DFT results

When SrTaF$_7$ in #11 is calculated with DFT-PBEsol, the mean electronic dielectric constant ε$_∞$ is 2.514 and the long-wavelength index of refraction (isotropic average) is 1.585. We ran DFT-HSE06 on PdAuZn$_{10}$ in #12 and found that its average volume per atom is 14.7 Å^3/atom. When half-Heusler TaFeSb (+2.4% biaxial strain parallel to (111), zero out-of-plane strain) is calculated with DFT-r2SCAN, the calculated E$_g$ (direct) is 1.615 eV. When Ti2Pt3 in C2/m is calculated with MACE-MPA-0 (machine-learned potential), the average volume per atom is 15.6 Å^3/atom. When hexagonal ZrO (ε_[1-100] = +0.8%, uniaxial) is calculated with DFT-PBEsol, the min. optical phonon freq. at Γ (imag. as negative) is 189.3 cm^-1. We ran DFT-PBEsol on Sc$_2$Zr$_2$O$_7$ in #227 (remark: doubtful) and found that its hole eff. mass (directional harmonic avg.) is 1.101 m0. When CuHg2TlTe4 in Cm is calculated with DFT-PBEsol, the average volume per atom is 32.4 Å^3/atom. We ran r2SCAN+SOC on Nb$_7$Cu in #123 (cell parameters taken from Nb$_7$Au) (remark: doubtful: the average over energy may be far from the value at the Fermi level itself, and can even change the other way) and found that its density of states within about 0.2 eV of the Fermi energy is 1.012 states/eV per atom. We ran HISS+SOC on CaLaAgTe3 in P21/m and found that its calculated E$_g$ (direct) is 1.532 eV. We ran vdW-DF3-opt1 on CsRbSr$_2$P$_2$ in #99 and found that its ΔE$_f$ is -0.81 eV/atom. When Mg2ZnO3 in P42/mmc is calculated with PET-MAD-S 1.6 (machine-learned potential), the average volume per atom is 14.4 Å^3/atom. We ran HSE06+BSE on NaLiCdTiO$_4$ in #82 (-3% equibiaxial strain in (001)) and found that its ground-state direct-exciton binding energy is 0.753 eV, its lowest dipole-allowed exciton energy is 4.448 eV and its refractive index at 589 nm including excitonic effects is 1.988. When Y3InN in Pm-3m (+0.75% biaxial strain in the (001) plane) is calculated with WC, the density of states within about 0.2 eV of the Fermi energy is 0.403 states/eV per atom. When LaIrSi (P213) is measured, the Debye temperature is 205 K (polycrystal, calorimetric, T^3 term of the low-temperature heat capacity). We ran PET-OMat-S (machine-learned potential) on LaIrSi in #129 and found that its second-order elastic constant C$_{44}$ is 31.62 GPa, its Hill-averaged Poisson ratio is 0.211, its polycrystalline longitudinal elastic wave velocity v$_l$ is 4.050 km s⁻¹, its transverse sound velocity v$_t$ of the polycrystalline aggregate is 2.450 km s⁻¹ and its θ$_D$ from the mean sound velocity is 289.3 K. When half-Heusler NbIrSn is calculated with optB86b-vdW, the min. optical phonon freq. at Γ (imag. as negative) is 187.4 cm^-1. When SrAl$_2$SnO$_6$ in #148 is calculated with DFT-r2SCAN, the ΔE$_f$ is -2.83 eV/atom. When HfZrNi$_4$B$_4$ in #65 (applied [001]–[010] shear of +3.6%) is calculated with DFT-r2SCAN, the min. optical phonon freq. at Γ (imag. as negative) is 143.7 cm^-1. We ran DFT-HSE06 on gamma′-Ni$_3$Al (ε_[001] = -1%, uniaxial) (remark: without LO-TO splitting) and found that its highest Γ-point phonon frequency is 338 cm^-1. We ran DFT-HSE06 on Mg2AgInSe4 in I-42m (+1.5% biaxial strain in the (100) plane) and found that its average volume per atom is 27.5 Å^3/atom. We ran DFT-PBEsol on Li2CdGeS2Te2 in Fmm2 and found that its effective mass of electrons is 0.27 m0. We ran DFT-HSE06 on TiS in #187 (applied [1-100]–[0001] shear of +1.5%) and found that its min. optical phonon freq. at Γ (imag. as negative) is 336.5 cm^-1. We ran DFT-r2SCAN on AgAsO$_3$ in #12 (remark: doubtful) and found that its hole eff. mass (directional harmonic avg.) is 1.016 m0. We ran DFT-r2SCAN on BaZnCO$_3$F$_2$ in #176 and found that its min. optical phonon freq. at Γ (imag. as negative) is 69.21 cm^-1, its mean electronic dielectric constant ε$_∞$ is 2.787, its long-wavelength index of refraction (isotropic average) is 1.669 and its double refraction (n$_e$ − n$_o$) is -0.105. When Be$_2$Zn$_3$Se$_4$Te in #160 (-2% equibiaxial strain in (11-20)) is calculated with DFT-HSE06, the calculated E$_g$ (direct) is 2.559 eV, the E(ε) − E(0) is 7.369 meV per atom and the mean in-plane stress σ$_∥$ (positive = tensile) is -2.752 GPa.